With GGA-PBEsol, we obtain for GeSi7C8 [P3m1, trigonal] a calculated Eg of 1.77 eV.
With GW (G0W0@PBE), we obtain for wurtzite SiGe [P63mc] a calculated Eg of 0.89 eV. Experimentally, Si0.5Ge0.5 (alloy, amorphous) has an optical gap of 1.45 eV (film, hydrogenated a-Si,Ge:H, about 50 at.% Ge, glow discharge, Tauc plot).
Calculations on TaNbO5 [P21/m] (+1.2% biaxial strain in the (001) plane) with RPBE yield a calculated Eg of 1.70 eV.
With GGA-PBEsol, we obtain for ZrVH3 [Cmcm] a calculated Eg of 0.00 eV.
Calculations on CsCl-type CsI with GGA-PBE yield a calculated Eg of 3.69 eV. In the lab, it shows an optical gap of 5.88 eV (9 K, three-photon spectroscopy).
With DFT-LDA, we obtain for Ce3Ga [Pm-3m] (at 1.5 GPa) a calculated Eg of 0.00 eV.
Calculations on cubic perovskite CsMnF3 with GGA-PBEsol yield a calculated Eg of 3.13 eV.
With PW91, we obtain for Nb3VC2N2 [P3m1] a calculated Eg of 0.00 eV.
With rSCAN, we obtain for Hf2TiO6 [Immm, orthorhombic] a calculated Eg of 2.07 eV.
Calculations on wurtzite GaN (+2% biaxial strain in the (0001) plane) with HSE06@PBE yield a calculated Eg of 2.92 eV. Experimentally, unstrained GaN (P63mc) has a band gap of 3.4 eV (bulk).
With HSEsol, we obtain for Mn2HgTe3 [I-4m2, tetragonal] (spins alternating (110) planes) a calculated Eg of 1.89 eV.
Calculations on InAlN2 [P3m1] with PBE+D3(BJ) yield a calculated Eg of 0.95 eV. In experiments on Al0.5In0.5N (alloy, wurtzite, P63mc), the optical gap is 2.56 eV (film, sputtered on sapphire, degenerate n-type 10^20-10^21 cm-3, Burstein-Moss shifted).
Calculations on TiSiO4 [Cmmm] with HSE yield a calculated Eg of 2.56 eV.
Calculations on Cs3TaNb2O9 [P4mm, tetragonal] with GGA-PBEsol yield a calculated Eg of 1.54 eV.
With optB88-vdW, we obtain for CdSnS2 [P-6m2, hexagonal] a calculated Eg of 0.00 eV.
Calculations on BaFe2OS2 [Pmmn, orthorhombic] with SCAN yield a calculated Eg of 0.00 eV.